DFT-HSE06 run on CaSnO3 (R-3) finished: formation energy per atom = -2.30 eV/atom
DFT-PBEsol run on V2Nb2N5 (Cm, no. 8) finished: formation energy per atom = -1.17 eV/atom
WC run on Ba2Mg2BiAsH2 (P21/m) finished: formation energy per atom = -0.83 eV/atom
optB88-vdW run on Mg3SrBa4Si4 (Pm, no. 6) (remark: doubtful: it includes the strain energy of another functional's geometry) finished: formation energy per atom = -0.49 eV/atom
optB88-vdW run on ilmenite NbLiO3 finished: formation energy per atom = -2.87 eV/atom; vs measured: NbLiO3 (rhombohedral, R3c): formation enthalpy = -1342 kJ/mol, or -2.782 eV/atom (powder, 298 K, oxide melt solution calorimetry with thermochemical cycle)
DFT-r2SCAN run on NiCo2W (I-4m2, no. 119) finished: formation energy per atom = 0.06 eV/atom
MACE-MPA-0 (machine-learned potential) run on TaHf3Se4Te4 (Cm, no. 8), sheet, 1L nanosheet (remark: doubtful: it includes the strain energy of another functional's geometry) finished: formation energy per atom = -0.96 eV/atom
DFT-PBEsol run on Cs4Se2TeS3 (P1) finished: formation energy per atom = -0.82 eV/atom